We ran DFT-HSE06 on YWN3 (R3c) and found that its calculated smallest direct gap is 2.603 eV.
When InAl3P2Sb2 (Cm) (under biaxial strain of +2% in the (001) plane) is calculated with DFT-HSE06, the calculated smallest direct gap is 1.698 eV, the energy relative to the unstrained cell is 7.422 meV/atom and the mean in-plane stress, positive in tension is 2.268 GPa.
When CuCNS (P6_3mc) is calculated with r2SCAN+D3(BJ), the calculated smallest direct gap is 2.715 eV. In experiments on CuCNS (rhombohedral beta-CuCNS, R3m), the smallest direct gap is 3.84 eV (film, UV-vis absorption).
We ran DFT-HSE06 on SrZnOTe (P6_3mc) and found that its calculated smallest direct gap is 2.905 eV.
When cubic perovskite KMgF3 (sheared by +1.12% between the [001] and [110] axes) is calculated with DFT (LDA), the calculated smallest direct gap is 7.724 eV.
We ran DD-r2SCANH on Mg2SiSe4 (I-42m) and found that its calculated smallest direct gap is 4.740 eV.
We ran DFT-PBEsol on HgSnF6 (R-3) and found that its calculated smallest direct gap is 2.422 eV.
When LiCa2PSe (P4/mmm) is calculated with GW (G₀W₀@r2SCAN), the calculated smallest direct gap is 2.564 eV.